Simulation summary

compound; space group; system; functional; remark; result; experiment
Mg3Zn3GeO8; C2/m; -; r²SCAN; -; "D_calc 5.181 g/cm3; ⟨d_NN⟩ 2.012 angstrom; a-axis lattice constant 8.436 angstrom; b 8.451 angstrom; c 5.965 angstrom; conventional unit cell angle β 134.9 deg"; -
beta-Li3Sb; -; -; AM05; -; mean atomic volume 17.4 A^3/atom; volume 17.64 Å³/atom (diffraction)
HfTiSi2; Amm2; -; rev-vdW-DF2; -; "DOS within ~0.2 eV of E_F 0.312 states/eV per atom; avg. Fermi velocity v_F 3.750 10⁵ m/s"; -
Na2In2SeTe3; C2; -; PBEsol; -; "D_calc 4.325 g/cm3; ⟨d_NN⟩ 2.735 angstrom; a-axis lattice constant 13.03 angstrom; b 7.174 angstrom; c 7.041 angstrom; conventional unit cell angle β 120.6 deg"; -
Sr2Mg2HfScPd4; C222; -; PBEsol; without LO-TO splitting; highest-frequency Γ mode without LO–TO splitting 294 cm⁻¹; -
La2SrIn; P4/mmm; -; LDA; -; avg. Fermi velocity v_F 1.892 10⁵ m/s; -
Ba2Mn2FeCoP4; C222; -; MS0; doubtful: a missing or small moment may come from starting with too little spin, or none; mean atomic volume 17.9 A^3/atom; -
Mn2OsAl3; P4/mmm; -; PBEsol+SOC; -; "DOS within ~0.2 eV of E_F 0.839 states/eV per atom; largest single-site spin moment (m_max) 2.040 μB; maximum magnitude of the site-projected orbital moment 0.040 μB"; -
hexagonal close-packed Ti; -; +1.5% biaxial strain in the (10-10) plane, other dimensions held; PBEsol; -; "EPC constant λ 0.608; mean free path l_e of conduction electrons at 300 K 2.530 nm"; unstrained Ti (hcp, P63/mmc): electron–phonon coupling constant 0.38
Cs3KLi2P2; Pm; +1.12% shear strain between [001] and [010]; HSE06; -; calculated E_g (direct) 1.645 eV; -
Ga2SiS; I-42d; -; PBEsol; -; total (electronic + ionic) dielectric constant 15.7; -
LaYTl2S4; P2/m; +1.6% biaxial strain in the (001) plane; MS1; -; calculated VBM–CBM gap 2.02 eV; -
RbCsO6; Cmmm; -; MACE-MPA-0 (machine-learned potential); doubtful: it relaxed to a cell whose proportions differ from the given one's by over 8%; heat of formation -0.87 eV per atom; -
BeCu2Cl4; I-42m; -; SCAN; doubtful: it includes the strain energy of another functional's geometry; heat of formation -1.03 eV per atom; -
SrFe2Sb2; P-3m1; -; HSE12s; doubtful: it relaxed to a cell whose proportions differ from the given one's by over 8%; calculated VBM–CBM gap 0.00 eV; -
Ti2Pt2Pd2InAl; P-4m2; -; MACE-MPA-0 (machine-learned potential); doubtful: it relaxed to a cell whose proportions differ from the given one's by over 8%; "C44 75.66 GPa; isotropic Poisson ratio (VRH) 0.372; polycrystalline P-wave velocity 4.344 km s⁻¹; transverse elastic wave velocity in the polycrystal 1.958 km s⁻¹; Debye temperature derived from elastic moduli 261.1 K"; -
CaMgZn2In; I-4m2; -; HSE03; -; DOS within ~0.2 eV of E_F 0.422 states/eV per atom; -
K2PF5; I4mm; -; mBEEF; -; heat of formation -2.70 eV per atom; -
Ta4GaSi; I422; -; MACE-MPA-0 (machine-learned potential); -; heat of formation -0.39 eV per atom; -
chalcopyrite AgInSe2; I-42d; -; rev-vdW-DF2; -; mean atomic volume 28.3 A^3/atom; volume 27.27 Å³/atom (diffraction)
HfVS4; P2/m; -; BEEF-vdW; doubtful: it relaxed to a cell whose proportions differ from the given one's by over 8%; "DOS within ~0.2 eV of E_F 0.465 states/eV per atom; spin polarization near the Fermi level 96.36 %; largest single-site spin moment (m_max) 1.113 μB"; -
As4Se5; P21/m; at 1.5 GPa; r2SCAN+D3(BJ); -; "a-axis lattice constant 7.288 angstrom; b 7.988 angstrom; c 8.146 angstrom; D_calc 4.958 g/cm3; ⟨d_NN⟩ 2.391 angstrom; shortest As nearest-neighbour distance 2.382 angstrom"; -
NbAl5; R-3c; -; PBEsol; -; "C33 271.9 GPa; C44 99.47 GPa; isotropic Poisson ratio (VRH) 0.191; polycrystalline P-wave velocity 7.618 km s⁻¹; transverse elastic wave velocity in the polycrystal 4.709 km s⁻¹; Debye temperature derived from elastic moduli 612.8 K"; -
HfPdGe; P-6m2; -; PBEsol; -; "C13 109.8 GPa; C33 214.8 GPa; C44 71.49 GPa; orientationally averaged unscreened plasma frequency 4.564 eV; ab-plane unscreened plasma frequency 3.526 eV; c-axis Drude plasma frequency 6.133 eV"; -